First-principles data

With HSE06 on r²SCAN geometries, we obtain for an O atom (bonded to 1 In, 1 Ga and 1 Zn; 3.50 Å from the defect) at an O vacancy (charge 0; the missing O was bonded to 2 In and 2 Zn; nearest metals In at 2.0 Å, In at 2.2 Å, Zn at 2.6 Å, Zn at 3.1 Å and In at 3.7 Å) in non-crystalline In–Ga–Zn oxide with [In]:[Ga]:[Zn] = 2:1:2 (remark: such values missed their lab check; a learned potential made the glass; it may ionize in a larger cell) a quadrupole coupling C_Q of ¹⁷O of 4.30 MHz.
Calculations on F on O's site next to N on O's site in wurtzite ZnO (P63mc) (charge +1, spin 1/2, about Cs symmetry) with DD-PBE0 on HSE06 geometries yield a net spin on all the F atoms of 0.00 electrons, a net spin on all the N atoms of 0.68 electrons, a net spin on all the O atoms of 0.19 electrons and a net spin on all the Zn atoms of 0.14 electrons.
Calculations on the reaction HfCpCl3 → C5H4Cl3Hf* + H* (by C-H scission; HfCpCl3 = trichloro(cyclopentadienyl)hafnium) at a full inhibitor layer of (dimethylamino)trimethylsilane (bound by SiMe3(NMe2) → SiC5H14N* + ½ H2; 1.9 per nm²) on Ru (0001), bare (surface cell area 1.57 nm²) with rev-vdW-DF2//r²SCAN+rVV10 (remark: not checked against measurements; the inhibitors move aside, over an unknown barrier; the top may be a constrained point on the way into the layer) yield a transition-state energy (relative to the separated reactants) of 0.40 eV and a shift of the transition-state energy by the inhibitor (inhibited less uninhibited surface, each at its best site) of 2.38 eV.
Calculations on one K atom on free-standing monolayer 1H-WSe2 with two Se vacancies, one in each face and as close as they can be (where it lands, in a periodic sheet of 79 atoms) with HSE06+rVV10 on r²SCAN+rVV10 geometries yield a highest filled level relative to the vacuum (on the atom's side) of -4.24 eV and a lowest empty level relative to the vacuum (on the atom's side) of -3.38 eV.
Calculations on the reaction H2O(g) → OH* + H* (dissociative adsorption; OH goes to the Si adatom and H to the Si rest atom) at an adatom and the nearest rest atom (bare Si and bare Si) on clean Si(111)-2×2 with adatoms (1.54 nm² cell) with RPBE//r²SCAN+rVV10 (remark: not checked against measurements) yield an adsorption energy before reaction (negative if bound) of -0.09 eV and a reaction energy (from the separated reactants to the product) of -2.03 eV.
Measurements on LaPt (Cmcm) find a = 3.974, b = 11.037, c = 4.558 Å (on the paper's own axes). With r²SCAN, we obtain for LaPt (Cmcm) (axes a < c < b) a lattice constant a of 3.989 Å, a lattice constant b of 11.196 Å and a lattice constant c of 4.533 Å.
Calculations on Se on As's site in zinc-blende InAs (F-43m) (charge +1, no free-carrier scattering) with PBEsol (partly with r²SCAN force constants) + T-matrix and Boltzmann transport (remark: the same calculation in r2SCAN missed its lab check on dopants that give free carriers; the defect's scattering is probably a little low; the host's gap nearly or wholly closes in this functional) yield a threshold defect concentration (lowering the lattice thermal conductivity at 300 K by 10%) of 7.2e+19 cm⁻³.
With LC-ωPBE-D3(BJ)/SMD//B3LYP-D4, we obtain for the aqueous-phase hydrolysis of the Si-O linkage by water in the Si(OH)3-OSiH3 cluster representing SiO2 (associative mechanism, in pure water, 2 extra water molecules treated explicitly) (remark: this method missed its lab check) a Gibbs energy of the reactant complex relative to the separated reactants (25 °C) of 16.2 kJ/mol, a Gibbs energy of the first transition state relative to the separated reactants (Si-O forms, 25 °C) of 60.0 kJ/mol, a Gibbs energy of the intermediate relative to the separated reactants (adduct, 25 °C) of 57.5 kJ/mol, a Gibbs energy of the second transition state relative to the separated reactants (Si-O breaks and 3 H transfers, 25 °C) of 93.8 kJ/mol and a Gibbs energy of the product complex relative to the separated reactants (25 °C) of 33.1 kJ/mol.